First-principles data

DFT (PBE) run on (10-10) wurtzite cadmium telluride surface, 12.1 Å film finished: calculated smallest direct gap = 1.193 eV; vs lab value: CdTe (P63mc): band gap 1.47 eV (film, UV-Vis absorption)
PBE0@PBE run on (001) strontium iodide surface (Pnma), 8.5 Å film finished: calculated smallest direct gap = 4.049 eV
HSE06@PBE run on (11-20) NaBiTe2 surface (R-3m), 4.5 Å film finished: calculated smallest direct gap = 2.276 eV
DFT (r2SCAN) run on (110) lithium nitride hydride surface (I41/a), 3.4 Å film finished: calculated smallest direct gap = 1.494 eV
DFT (PBE) run on (11-20) Be3HgS2Se2 surface (R3m), 5.5 Å film finished: calculated smallest direct gap = 1.442 eV
hybrid DFT (HSE06) run on Hg2Mg3S4Se (R3m), (11-20) surface, 6.2 Å film finished: calculated smallest direct gap = 2.621 eV
HSE06@PBE run on (010) SrSnO2 surface (P21/m), 8.9 Å film finished: calculated smallest direct gap = 3.100 eV
DFT (r2SCAN) run on (010) In2AlP2As surface (Cm), 4.1 Å film finished: calculated smallest direct gap = 2.278 eV
hybrid DFT (HSE06) run on (11-20) InGa2PAs2 surface (P3m1), 8.1 Å film finished: calculated smallest direct gap = 2.063 eV
hybrid DFT (HSE06) run on ordered Mg0.5Hg0.5Se0.5Te0.5 (R3m) finished: calculated smallest direct gap = 0.488 eV
HSE06@PBE run on CdI2-type hafnium diselenide, nanosheet, 2 layers finished: calculated smallest direct gap = 2.409 eV; vs lab value: bulk HfSe2 (1T, P-3m1): smallest direct gap 2.02 eV (reflectivity)
HSE06@PBE run on (010) Ga2AlN3 surface (Imm2), 18.9 Å film finished: calculated smallest direct gap = 3.526 eV; vs lab value: Ga2AlN3 (alloy, P63mc): band gap 4.09 eV (film, photoluminescence peak)
HSE06@PBE run on ordered WS1.5Se0.5 (Pm) finished: calculated smallest direct gap = 2.045 eV
DFT (r2SCAN) run on (010) bismuth selenoiodide surface (Pnma), 8.4 Å film finished: calculated smallest direct gap = 2.055 eV; vs lab value: BiSeI (Pnma): smallest direct gap 1.39 eV (film, room-temperature photoluminescence peak)
SCAN run on ordered Sc0.5In0.5N (P4/mmm) finished: calculated smallest direct gap = 1.376 eV
r2SCAN+rVV10 run on corundum-type In2O3 (R-3c), (0001) surface, 9.8 Å film finished: calculated smallest direct gap = 1.891 eV; vs lab value: bulk In2O3 (bixbyite, Ia-3): band gap 2.9 eV
PBE0@PBE run on (010) Al2GeSiO7 surface (Cm), 3.9 Å film finished: calculated smallest direct gap = 3.764 eV
PBE0@PBE run on (100) CdSn2O3 surface (C2/m), 13.7 Å film finished: calculated smallest direct gap = 2.693 eV
HSE06@PBE run on (0001) ordered Si0.5Ge0.5 surface (R-3m), 6.4 Å film, hydrogen-capped finished: calculated smallest direct gap = 2.162 eV
DFT (r2SCAN) run on BAlAsSb (R3m), (11-20) surface, 3.8 Å film finished: calculated smallest direct gap = 1.590 eV
DFT (r2SCAN) run on (10-10) wurtzite gallium antimonide surface (P63mc), 3.7 Å film finished: calculated smallest direct gap = 1.842 eV; vs lab value: GaSb (P63mc): band gap 0.84 eV (nanostructure, monochromated valence EELS onset)
hybrid DFT (HSE06) run on tetradymite-type Sb2SeTe2 (R-3m), sheet, 2 layers finished: calculated smallest direct gap = 0.659 eV; vs lab value: bulk Sb2SeTe2 (R-3m): band gap 0.34 eV (296 K, optical transmission)
DFT-LDA run on Sc2InN3 (P21/m) finished: calculated smallest direct gap = 1.223 eV
DFT-LDA run on wurtzite ZnO (P63mc) finished: calculated smallest direct gap = 0.667 eV; vs lab value: band gap 3.35 eV (300 K)